First-principles data

L10 PdFe (space group P4/mmm), at 1.5 GPa by LDA => net moment 1.57 μB per atom [experiment: Fe0.5Pd0.5 (alloy, Fm-3m) at ambient pressure: saturation moment per atom = 1.586 μB]
NiAg2Se2O6 (space group R-3m) by r2SCAN => net moment 0.00 μB per atom
LuCrSn (space group Pnma) by PBE => net moment 0.00 μB per atom
Co8NbMo2Ti (space group P3m1) by PBEsol (remark: doubtful) => net moment 0.09 μB per atom
awaruite (Ni3Fe) by r2SCAN => net moment 1.32 μB per atom [experiment: saturation moment per atom = 1.2 μB (Cu3Au type, 0 K, ordered state)]
NbFeCoSi (space group F-43m), -3% uniaxial strain along [110] by PBE => net moment 0.49 μB per atom
TiTaHf2O8 (space group P-4m2) by PBEsol+U => net moment 0.06 μB per atom
VAlAs2I2 (space group Cm) by PBE+D3(BJ) => net moment 0.15 μB per atom
ordered LuMnGe1.5Si0.5 (space group Immm) by PBE => net moment 0.54 μB per atom
Li6CoBi2 (space group P-62m) by PBEsol => net moment 0.10 μB per atom
FeSb (space group Cmcm) by rSCAN => net moment 0.00 μB per atom
Ni2MnSi (space group P4_2/mmc) by PW91 (remark: not the ground state) => net moment 0.92 μB per atom
NbCrN2 (space group R-3m) by PBEsol => net moment 0.46 μB per atom
VMnP2 (space group P-3m1) by PBE => net moment 0.31 μB per atom
CrWCN (space group I-4m2) by PBE => net moment 0.48 μB per atom
alpha-VSO5 (space group P4/n), spins ferromagnetic by LDA => net moment 0.14 μB per atom